First-principles data

chalcopyrite CuInSe2 (space group I-42d, no. 122)
functional: SevenNet-l3i5 (machine-learned potential)
volume: 25 Å³ per atom
experiment: volume 24.30 Å³/atom (293 K, diffraction)

ZrWTaC3 (space group P3m1)
functional: PET-OMAD-S (machine-learned potential)
remark: without LO-TO splitting
highest zone-center phonon frequency: 699 cm⁻¹

ordered Si0.5Sn0.5 (space group Pmma, no. 51), uniaxially strained by -1% along [010]
functional: MACE-MPA-0 (machine-learned potential)
lowest optical phonon at the zone centre (negative if imaginary): 67.97 cm⁻¹

CoNiGeSi (space group P21, no. 4), (010) plane strained biaxially by +1.5%
functional: DFT-r2SCAN
calculated band gap: 0.0 eV

trirutile Li2TiF6, uniaxially strained by -1.5% along [100]
functional: DFT-r2SCAN
calculated band gap: 5.1 eV

BaI2 (space group Fm-3m)
functional: DFT-PBEsol
bulk modulus: 22 GPa

NbZrO4 (space group P4/mmm, no. 123), uniaxially strained by +1.2% along [110]
functional: DFT-PBEsol
mean transverse strain: -0.287 %

B2NAs (space group P-4m2, no. 115), uniaxially strained by -1.5% along [001]
functional: PET-OMat-S (machine-learned potential)
volume: 10 Å³ per atom